Computed values

compound  space group  system  method  remark  result  experiment
RbAuH2I4  I222  -  r²SCAN+D4  -  formation energy -0.56 eV per atom  -
SrPb5Te6  C2/m  under biaxial strain of +1.5% in the (010) plane  PBEsol  without LO-TO splitting  highest optical phonon frequency at Γ 123 cm-1  -
HfZrIn  P4/nmm  -  r²SCAN+SOC  -  density of electronic states g(E) within roughly 0.2 eV on either side of the Fermi level 0.823 states/eV per atom  -
RbCdGaBr6  P312  -  PET-OMAD-S (machine-learned potential)  -  C44 5.78 GPa; isotropic Poisson ratio (VRH) 0.326; longitudinal sound velocity vl (polycrystalline) 2.449 km s⁻¹; shear sound speed (polycrystalline) 1.245 km s⁻¹; Debye temperature (elastic) 127.6 K  -
CaScPt2Zn  I-4m2  -  PBEsol  -  bulk modulus K 100 GPa  -
Rb2ScInBr6  R-3  -  r²SCAN  -  relative permittivity εr (electronic contribution, averaged over directions) 3.547; direction-averaged n(0) 1.883  -
Ca3Hf2ZrO9  Cmmm  -  SevenNet-l3i5 (machine-learned potential)  -  frequency of the lowest Γ-point optical mode (negative values denote imaginary frequencies) -176.8 cm-1  -
L12 TiPt3  Pm-3m  -  rSCAN  -  mean Fermi velocity ⟨vF⟩ 2.657 10⁵ m/s  -
RaInO6I  P312  -  PBEsol  -  bulk modulus K 81 GPa  -
cubic ZrN  -  -  LDA  -  atomic volume 11.5 Å³/atom  volume 11.99 Å³/atom (diffraction)
Hf2SnN  R-3m  -  PBEsol  -  calculated band gap Eg 0.00 eV  -
Mo2NbSi2  P4/mbm  -  LDA  -  density of electronic states g(E) within roughly 0.2 eV on either side of the Fermi level 0.700 states/eV per atom  -
CuHg2GaTe4  I-4  -  PET-OMat-S (machine-learned potential)  -  C44 23.85 GPa; isotropic Poisson ratio (VRH) 0.306; longitudinal sound velocity vl (polycrystalline) 3.065 km s⁻¹; shear sound speed (polycrystalline) 1.620 km s⁻¹; Debye temperature (elastic) 169.4 K  -
Ti2Co2Al  Immm  -  EAM (force field)  doubtful: it relaxed to a cell whose proportions differ from the given one's by over 8%  atomic volume 15.4 Å³/atom  -
AcHgO6I  P312  +2% biaxial strain in the (10-10) plane  r²SCAN  -  atomic volume 16.0 Å³/atom  -
ordered AlP0.2As0.8  R3m  -  HISS  -  calculated band gap Eg 2.36 eV  -
ScHf4Ti  Amm2  +2.4% biaxial strain in the (100) plane  optB86b-vdW  -  density of electronic states g(E) within roughly 0.2 eV on either side of the Fermi level 0.776 states/eV per atom  -
AgHg2InTeSe3  Cm  -  HSE06  -  formation energy -0.40 eV per atom  -
SrAl2S4  I422  under biaxial strain of +0.8% in the (110) plane  r²SCAN+D3(BJ)  -  frequency of the lowest Γ-point optical mode (negative values denote imaginary frequencies) 64.13 cm-1; relative permittivity εr (electronic contribution, averaged over directions) 4.279; direction-averaged n(0) 2.068  -
CH3Cl  Cmc21  under 1.5 GPa pressure  PET-OMat-S+D3(BJ) (machine-learned potential)  without LO-TO splitting  highest optical phonon frequency at Γ 3113 cm-1  -
CuPS  Pnma  -  PBEsol  -  frequency of the lowest Γ-point optical mode (negative values denote imaginary frequencies) 58.28 cm-1; lattice thermal conductivity at 300 K, averaged over x, y and z 11.05 W m⁻¹ K⁻¹; orientation-averaged phonon thermal conductivity at 300 K for isotopically pure material 11.16 W m⁻¹ K⁻¹  -
BaSrAuGa  R3m  -  LDA  -  formation energy -0.55 eV per atom  -
Cd2SnPbGe2P2As2  P1  under biaxial strain of -0.8% in the (100) plane  r²SCAN-L  -  density of electronic states g(E) within roughly 0.2 eV on either side of the Fermi level 0.065 states/eV per atom  -
CaAlSi  Cmcm  -  optB86b-vdW  -  density of electronic states g(E) within roughly 0.2 eV on either side of the Fermi level 0.458 states/eV per atom  -